According to SevenNet-0 (machine-learned potential), ordered Sc<sub>0.8</sub>Al<sub>0.2</sub>N (110) (I4/mmm) (film thickness 8.8 Å) has a surface formation energy of 0.95 J/m².
According to WC, P on the S site (P<sub>S</sub>) in ordered PbS<sub>0.5</sub>Se<sub>0.5</sub> (R-3m) (site fraction 1/7) (remark: doubtful: it includes the strain energy of another functional's geometry) has a substitutional energy of 1.79 eV.
According to PBE, Ag on the Co site (Ag<sub>Co</sub>) in fluorite-type cobalt disilicide (Fm-3m) (site fraction 1/8) has a lattice parameter a of 5.440 Å, an avg. dopant–NN distance (8 neighbors) of 2.531 Å and a volumetric strain based on volume per atom of 3.896 %.
According to LDA, a (001)-oriented film of plumbous fluoride (PbF<sub>2</sub>) (about 8 Å thick, with strontium in place of the outermost lead) has an electron affinity (EA) of 2.23 eV.
Experimentally, NiSi (Pnma) has a work function of 4.7 eV. At the PBEsol level, the (001) surface of B20 NiSi (P213) (8.9 Å film) shows a WF of 4.80 eV.
According to r²SCAN+D3(BJ), P on the Si site (P<sub>Si</sub>) (site 3 of 5) in ordered Si<sub>2.5</sub>Ge<sub>0.5</sub>C<sub>2</sub> (Cm) (site fraction 1/15) (remark: doubtful: it includes the strain energy of another functional's geometry) has a substitutional energy of 1.62 eV.
According to LDA, MgCdZnTe<sub>3</sub> (10-10) (P6<sub>3</sub>mc) (film thickness 11.6 Å) has an electron affinity (EA) of 4.06 eV.
At the BLYP level, FeTeS (010) (P2<sub>1</sub>/c) (film thickness 11.8 Å) (remark: doubtful) shows an ionization potential (IP) of 4.41 eV.
According to PET-OMAD-S (machine-learned potential), ZrTi<sub>2</sub>N<sub>3</sub> (Immm) has a lowest optical phonon frequency at Γ (imaginary shown as negative) of 191.7 cm-1.
In the lab, Ag (phase not stated) shows a work function of 4.64 eV (one particular crystal face). According to PBE, 4H-metallic silver (0001) (film thickness 16.3 Å) has a WF of 4.46 eV.
According to r²SCAN+rVV10, CrTiHfN3 (Imm2) (remark: doubtful: it includes the strain energy of another functional's geometry) has an E<sub>f</sub> of -1.66 eV per atom.
At the PBE level, orthorhombic SrCuO<sub>2</sub> (001) (film thickness 8.0 Å) shows a surface formation energy of 0.70 J/m².
According to PBE+D3(BJ), InGaSeTe (P3m1) has an E<sub>f</sub> of -0.36 eV per atom.
At the PBE level, YInSc<sub>2</sub>Al<sub>2</sub>N<sub>6</sub> (C2) shows an E<sub>f</sub> of -1.10 eV per atom.
According to PBEsol, a neutral B vacancy (6-fold site) in NbFeB (P31m) (27-atom cell) has a mean outward displacement of first-shell atoms from the defect site of 0.113 Å and a greatest distance moved by any host atom of 0.143 Å.
According to LDA, a sheet of 1T-CrTe2 (P-3m1) (4 layers) has a net spin moment of 0.79 μB/atom.
At the PBEsol level, the neutral H interstitial (H<sub>i</sub>) in phenacite-type trigermanium tetranitride (28-atom simulation cell, N-rich chemical potentials) shows an E<sub>f</sub> of 1.93 eV.
According to PBE, ordered InP<sub>0.5</sub>Sb<sub>0.5</sub> (11-20) (P3m1) (film thickness 6.6 Å) has an electron affinity (EA) of 4.32 eV.
At the AM05 level, AuCuFe2Bi2 (P-4m2) shows a net spin moment of 0.84 μB/atom.
According to HSE06@PBE, Hf<sub>2</sub>SiGeO<sub>8</sub> (Immm) has a theoretical band-gap energy of 3.33 eV.
According to PBE, the (110) surface of half-Heusler NiMnSb (F-43m) (4.2 Å film) has a WF of 4.35 eV.
Experimentally, VMoO5 (P4/n) has an ordered moment of 0.41 μB (for V, 2 K, neutron powder diffraction). At the HSE06 level, vanadyl molybdate (VMoO<sub>5</sub>) (P4/n) shows a largest on-site spin moment of 0.685 Bohr magnetons.
At the RPBE level, ordered Mg<sub>0.25</sub>Zn<sub>0.75</sub>O (010) (Cm) (film thickness 6.5 Å) (remark: doubtful: it includes the strain energy of another functional's geometry) shows a surface formation energy of 1.12 J/m².
At the SevenNet-l3i5 (machine-learned potential) level, As substituting for Se in antifluorite Li2Se (Fm-3m) (1 in 16) shows a substitutional energy of 2.20 eV.